Calculated properties

Calculations on PGO (space group P3, No. 143) with optB86b-vdW yield an a of 10.262 Å and a lattice parameter c of 10.733 Å. In the lab, it shows a = 10.19, c = 10.624 Å (ferroelectric, trigonal P3).
With HSEsol, we obtain for AlH3 (space group R-3c) an a of 4.341 Å and a lattice parameter c of 11.702 Å. In experiments on it, a = 4.449, c = 11.804 Å (powder).